First-principles data

At the r2SCAN+D4 level, BiCdO$_2$I [P4mm] shows an average volume per atom of 22.9 Å³ per atom.

At the r2SCAN+rVV10 level, CuCdI3 [P-3m1] shows an average volume per atom of 32.5 Å³ per atom.

At the r2SCAN+rVV10 level, BiAl3O6 [P-3, no. 147] shows an average volume per atom of 11.3 Å³ per atom.

At the HSE06+D3 level, CuHgSeI [Pna21] shows an average volume per atom of 26.9 Å³ per atom.

At the r2SCAN level, BaReIr$_5$P$_2$ [I4/mmm] (treated as non-magnetic) shows an average volume per atom of 17.3 Å³ per atom.

According to r2SCAN+rVV10, TlLuZr$_3$S$_8$ [Cm] has an average volume per atom of 23.9 Å³ per atom.

At the r2SCAN+rVV10 level, La$_4$C$_2$Cl$_5$ [Immm] shows an average volume per atom of 24.5 Å³ per atom.

At the r2SCAN+U level, monoclinic KBiFe$_2$O$_5$ shows an average volume per atom of 15.1 Å³ per atom.

At the r2SCAN+rVV10 level, K$_2$HgTe [Fm$\bar{3}$m] shows an average volume per atom of 34.4 Å³ per atom.

At the r2SCAN+rVV10 level, SbAs$_7$ [P1] shows an average volume per atom of 24.8 Å³ per atom.

At the r2SCAN level, tavorite-type Fe(SO$_4$)(OH) shows an average volume per atom of 10.6 Å³ per atom.

At the r2SCAN+U level, CsMnSiO4 [R-3m] shows an average volume per atom of 18.6 Å³ per atom.

According to r2SCAN+D4, SbAs$_3$Se$_6$ [P1] has an average volume per atom of 27.3 Å³ per atom.

According to r2SCAN+D4, W$_3$Te$_2$S$_4$ [Cm] has an average volume per atom of 20.8 Å³ per atom.

According to r2SCAN, Li4CrMn2P3 [C2/m] has an average volume per atom of 14.9 Å³ per atom.

According to r2SCAN, Y$_2$O$_3$ [Pmma] has an average volume per atom of 15.0 Å³ per atom. In experiments on Y2O3 (Ia-3), the volume is 14.89 Å³/atom (diffraction).

At the r2SCAN level, CaVN$_2$ [P2$_1$/m] shows an average volume per atom of 12.5 Å³ per atom.

At the PBE level, V$_2$AlB$_6$ [C2/m] shows an average volume per atom of 8.0 Å³ per atom.

According to r2SCAN+rVV10, NaLuHf2O6 [R3, no. 146] has an average volume per atom of 12.9 Å³ per atom.

According to r2SCAN, La$_2$Si$_2$Sb [R$\bar{3}$m] has an average volume per atom of 26.8 Å³ per atom.

According to r2SCAN, ZnTe has an average volume per atom of 28.6 Å³ per atom. When it is measured, the volume is 28.22 Å³/atom (diffraction).

At the r2SCAN+rVV10 level, Sr$_4$Ag$_2$C$_6$Se$_5$ [R32] shows an average volume per atom of 20.7 Å³ per atom.

At the r2SCAN level, LaP$_2$ [Pnma] shows an average volume per atom of 22.7 Å³ per atom. In experiments on LaP2 (Cc), the volume is 22.77 Å³/atom (diffraction).

According to PBE, BaBe2As2 [I4/mmm] (no spin) has an average volume per atom of 19.9 Å³ per atom.

According to r2SCAN+rVV10, stannite Ag$_2$CdGeSe$_4$ [I$\bar{4}$2m] has an average volume per atom of 26.0 Å³ per atom.

According to r2SCAN+U+rVV10, K$_3$NaFeCl$_6$ [P$\bar{1}$] has an average volume per atom of 34.3 Å³ per atom. In the lab, K3NaFeCl6 (R-3c) shows a volume of 25.66 Å³/atom (84 K, diffraction).

At the optB86b-vdW level, TlAgS [C2/m] shows an average volume per atom of 25.2 Å³ per atom.

At the PBE level, Sc$_2$RuGa [Fm$\bar{3}$m] shows an average volume per atom of 17.6 Å³ per atom.

At the PBE level, Hf$_2$Pd$_2$In [P4$_2$/mnm] shows an average volume per atom of 19.3 Å³ per atom.

At the r2SCAN level, NaFeSe$_2$ [Pna2$_1$] shows an average volume per atom of 26.4 Å³ per atom.

According to r2SCAN, BeW$_3$N$_6$ [Pm] has an average volume per atom of 9.3 Å³ per atom.

At the r2SCAN level, LuWO$_4$Cl [P$\bar{1}$] shows an average volume per atom of 16.8 Å³ per atom.